Simulation summary

With revPBE+D3, we obtain for CaZn2P2 (P-3m1) a volume of 18.1 Å³ per atom. As measured, it has a volume of 19.31 Å³/atom (diffraction).

With optB88-vdW, we obtain for rock-salt scandium nitride a volume of 11.4 Å³ per atom. When it is measured, the volume is 11.46 Å³/atom (diffraction).

Calculations on rock-salt RbF (Fm-3m) with r2SCAN+rVV10 yield a bulk modulus of 33 GPa. Measurements on it find a bulk modulus of 26.2 GPa (rocksalt, 293 K).

With vdW-DF3-opt2, we obtain for monoclinic Ni3Ta a magnetic moment of 0.00 μB per atom.

Calculations on rock-salt silver bromide with revPBE yield a volume of 26.3 Å³ per atom. In experiments on it, the volume is 24.07 Å³/atom (diffraction).

With r2SCANh, we obtain for body-centered cubic vanadium a spin moment of V of 0.58 μB.

Calculations on Zr2SnC MAX phase (P63/mmc) with PBE0 yield an elastic constant C33 of 241 GPa, an elastic constant C44 of 103 GPa and an elastic constant C66 of 82.5 GPa.

Calculations on orthorhombic thallium tetrathiophosphate (Pnma) with r2SCAN0 yield a computed least direct gap of 3.83 eV. Experimentally, it has a band gap of 2.0 eV (from S K emission and absorption edges, error 0.2 eV, X-ray emission and absorption).

With BLYP, we obtain for BaY2ZnO5 (Pnma) a formation energy of -2.98 eV per atom.

Calculations on monoclinic CeClMoO4 (Pc) (on the r2SCAN+U structure) with LC-ωPBE yield a computed band gap of 8.56 eV.

Calculations on apatite calcium fluoride phosphate with DFT-HSE06 yield a bulk modulus of 88 GPa. Measurements on Ca5(PO4)3F (P63/m) find a bulk modulus of 94 GPa (apatite, powder, natural mineral, isotropic compact, extrapolated from high pressure to full density, ultrasonic wave propagation).

With PBEsol-1/2, we obtain for monoclinic CsSbSe2 (P21/c) (on the r2SCAN+rVV10 structure) a computed band gap of 1.92 eV.

Calculations on B1 potassium bromide with LAK yield a longitudinal speed of sound of 3.40 km/s, a transverse speed of sound of 1.86 km/s and a Debye temperature of 179 K. When KBr (Fm-3m) is measured, the longitudinal speed of sound is 3.08 km/s (at 298 K), the transverse speed of sound is 1.696 km/s (rock salt, single crystal, 300 K, Hill average of single-crystal constants, ultrasonic pulse) and the Debye temperature is 174 K (near absolute zero).

Calculations on Rb3Ti3O(PO4)3(P2O7) (Pca21) with r2SCAN+rVV10 yield a lattice constant a of 18.224 Å, a lattice constant b of 6.302 Å and a lattice constant c of 14.768 Å. When Rb3Ti3O(PO4)3(P2O7) (Pca21) is measured, a = 18.297, b = 6.304, c = 14.794 Å (orthorhombic, single crystal, 296.15 K, single-crystal XRD, on the paper's own axes).

Calculations on body-centered cubic sodium with optB86b-vdW yield an isotropic shear modulus of 2.57 GPa, an isotropic Young's modulus of 6.95 GPa, an isotropic Poisson's ratio of 0.353, an elastic constant C11 of 8.6 GPa, an elastic constant C12 of 7.5 GPa and an elastic constant C13 of 7.5 GPa. Experiment gives it a shear modulus of 1.7 GPa (295 K, acoustic), a Young's modulus of 6.8 GPa (bcc), a Poisson's ratio of 0.342 (bcc), a C11 of 7.69 GPa (single crystal, 300 K) and a C12 of 6.1 GPa (single crystal, 300 K).

Calculations on cubic thallium manganese chloride with LAK yield an elastic constant C33 of 67.6 GPa, an elastic constant C44 of 17.9 GPa and an elastic constant C66 of 17.9 GPa.

With r2SCAN+rVV10, corrected for spin-orbit coupling, we obtain for ottemannite tin sesquisulfide a formation energy of -0.52 eV per atom. Experiment gives it a formation enthalpy of -263.6 kJ/mol (orthorhombic, 298 K).

With rev-vdW-DF2, we obtain for monoclinic boron carbide (Cm) a bulk modulus of 239 GPa. As measured, B4C (rhombohedral, R-3m) has a bulk modulus of 254 GPa (298 K).

Calculations on pyrite-type nickel disulfide (Pa-3) with vdW-DF2 yield a volume of 17.2 Å³ per atom. As measured, it has a volume of 15.33 Å³/atom (diffraction).

Calculations on aluminum with vdW-DF2 yield a lattice constant a of 4.085 Å. Measurements on Al (Fm-3m) find a = 4.049 Å (cubic, 300 K).

With PET-OMATPES (a learned potential that was trained on r2SCAN), at its own relaxed structure and not DFT's, we obtain for rock-salt lithium bromide (Fm-3m) a volume of 20.3 Å³ per atom. Measurements on it find a volume of 20.81 Å³/atom (diffraction).

Calculations on monoclinic sodium trititanate (P21/m) with DFT-PBEsol (remark: without LO-TO splitting) yield a highest zone-center phonon of 891 cm⁻¹.

With LAK, we obtain for gamma′-trinickel aluminide an elastic constant C33 of 237 GPa, an elastic constant C44 of 137 GPa and an elastic constant C66 of 137 GPa. In experiments on Ni3Al (Pm-3m), the C44 is 124 GPa (single crystal).

Calculations on monoclinic CeNaP2Se6 (P21/c) with PBE0 yield a formation energy of -0.94 eV per atom.

Calculations on hcp Cd (P63/mmc) with MS2 yield a volume of 20.9 Å³ per atom. Measurements on Cd (P63/mmc) find a volume of 21.59 Å³/atom (diffraction).

Calculations on cotunnite (lead(II) chloride) with DFT-PBE yield a computed least direct gap of 3.89 eV. Experimentally, PbCl2 (Pnma) has a band gap of 4.86 eV (orthorhombic, 5 K, from n=1 and n=2 excitons, assumed hydrogenic, exciton series).

With DFT (LDA), we obtain for perovskite neodymium gallate (remark: without LO-TO splitting) a highest zone-center phonon of 696 cm⁻¹.

With r2SCAN+rVV10, we obtain for 211 MAX phase AlCTi2 (remark: the same as without the splitting, since it is a metal in r²SCAN+rVV10) a highest phonon at Γ with LO-TO splitting of 655 cm⁻¹.

With HSEsol, we obtain for cubic gadolinium hexaboride (Pm-3m) a formation energy of -0.46 eV per atom.

With PBE0, we obtain for monoclinic molybdenum dioxide (remark: in its own antiferromagnetic order) a magnetic moment of 0.00 μB per atom.

Calculations on B1 manganese(II) oxide with LAK yield a lattice constant a of 4.462 Å. Experiment gives it a = 4.445 Å (rock-salt, listed as Mn1-xO).

Calculations on Rb3Nb2AsSe11 (Cc) with DFT-PBEsol yield a volume of 28.7 Å³ per atom. Experimentally, it has a volume of 29.12 Å³/atom (diffraction).